First-principles data

Task: estimate the DFT-HSE06 result for a random alloy of SnS0.25Se0.75 [Pnma].
Answer: calculated SOC-corrected band gap 1.05 eV, calculated smallest valence-to-conduction band separation at the same k-point 1.34 eV and calculated bowing constant of the band gap 0.02 eV
In experiments on undoped SnS0.25Se0.75 (alloy, Pnma), the band gap is 0.99 eV (77 K) and the band gap is 0.94 eV (300 K).

Task: estimate the DFT-HSE06 result for the Sn-Hf pair (Sn_{Ga}–Hf_{Ga}) in monoclinic gallium sesquioxide (remark: shallow levels aren't counted).
Answer: energetically favoured charge state throughout the gap 2 e